Calculated properties

With PBE+U, we obtain for BaCo4InO7 (#36) a lattice parameter a of 6.326 Å, a length of lattice vector b of 10.79 Å and a c-axis length of 10.28 Å.
Calculations on Pb3Si2C3 (#38) with PBE yield a volume per atom of 21.1 Å³/atom.
As measured, Nb3Sb (Pm-3n) has a highest zone-centre phonon of 264.6 cm⁻¹ (single crystal, 33 K, Raman scattering). With LDA, we obtain for Cr3Si-type Nb3Sb (remark: without LO-TO splitting) a maximum zone-center phonon frequency (no LO-TO splitting) of 249 cm-1.
In the lab, SiZrO4 (I41/amd) shows a band gap of 7.1 eV (estimate from synchrotron-excited luminescence spectra). Calculations on SiZrO4 (#115) with r²SCAN yield a computed band gap of 2.76 eV.
With PBEsol, we obtain for Sc2GaAl3N6 (#8) (+1% uniaxial deformation along [100], cell otherwise fixed) an effective mass of electrons of 0.44 m_0.
Calculations on Pt3Fe (#65) with TPSS yield a computed band gap of 0.00 eV.
Calculations on SnSi2O6 (#5) (biaxial ε_∥ = +1.6%, (001) plane) with PBEsol yield a d_max from Si to its first coordination shell of 1.638 Å and a relative change in the (001) interplanar spacing of -0.614 %.
With PBEsol+SOC, we obtain for Cd3MgS2Se2 (#35) an effective mass of electrons of 0.12 m_0.
With revPBE, we obtain for hafnium germanate (#115) (remark: doubtful) a directional harmonic mean hole mass ⟨1/m_h*⟩⁻¹ of 1.722 m_0.
Calculations on GaAl2Sb2As (#156) with r²SCAN yield a min. optical phonon freq. at Γ (imag. as negative) of 50.94 cm-1.
With r²SCAN, we obtain for Ta4Co6RhCu (Cm) a density of electronic states g(E) within roughly 0.4 eV on either side of the Fermi level of 1.068 states/eV per atom, a spin polarisation in the vicinity of the Fermi level of -9.23 % and a highest spin magnetic moment among all atomic sites of 1.645 μB.
With PBEsol, we obtain for an isolated sheet of W2MoS5Se (uniaxially strained by +1% along a shortest lattice vector, transverse dimensions unchanged) a computed minimum vertical band gap of 1.698 eV.
With r²SCAN, we obtain for Ga5InN6 (#146) (remark: without LO-TO splitting) a maximum zone-center phonon frequency (no LO-TO splitting) of 695 cm-1.
With PBEsol, we obtain for ZrTi2N3 (P-3m1) a lattice parameter a of 3.063 Å, a c-axis length of 7.491 Å, a density ρ of 6.248 g/cc, an average nearest-neighbour interatomic distance of 2.146 Å, a shortest N nearest-neighbour distance of 2.126 Å and a d_max from N to its first coordination shell of 2.241 Å.
Calculations on Ta2NbN3 (P-6m2) with PET-OMat-S (machine-learned potential) (remark: without LO-TO splitting) yield a maximum zone-center phonon frequency (no LO-TO splitting) of 552 cm-1.
Measurements on SiH (P-3m1) find a = 3.83, c = 5.4 Å (diffraction). Calculations on SiH (#164) with r²SCAN+D3(BJ) yield a lattice parameter a of 3.860 Å, a density ρ of 1.515 g/cc, an average nearest-neighbour interatomic distance of 1.488 Å, a shortest H nearest-neighbour distance of 1.488 Å and a d_max from H to its first coordination shell of 1.488 Å.
Calculations on SnGe2O6 (#21) with LDA (remark: doubtful) yield a directional harmonic mean hole mass ⟨1/m_h*⟩⁻¹ of 3.394 m_0.
Calculations on an isolated sheet of BiSbSe2Te (uniaxial ε = +4% along the shortest lattice translation) with r²SCAN+D3(BJ) yield an E_vac − E_CBM of 4.91 eV.
Calculations on AuAgHg2 (#25) with LDA yield a density of states at the Fermi energy of 0.336 states/eV per atom and an avg. Fermi velocity v_F of 11.20 10⁵ m/s.
With WC, we obtain for CaMnFeP2 (#119) (biaxial ε_∥ = -2%, (001) plane) a density of electronic states g(E) within roughly 0.2 eV on either side of the Fermi level of 0.907 states/eV per atom, an elastic strain energy of 10.18 meV atom⁻¹ and a direction-averaged in-plane stress σ_ip (positive for tension) of -5.821 GPa.
Calculations on Co3Cu3Sn2 (Amm2) (-3% biaxial strain in the (001) plane) with PBEsol yield a d_max from Sn to its first coordination shell of 2.749 Å and a relative change in the (001) interplanar spacing of 3.522 %.
Calculations on Pt2Ni2GeSi3 (Pm) with AM05 yield a volume per atom of 13.7 Å³/atom.
With TPSS, we obtain for Al2S2Te (I41md) a volume per atom of 25.9 Å³/atom.
Calculations on In2AlP2As (I-4m2) with PBE yield a bulk modulus B_0 of 63 GPa.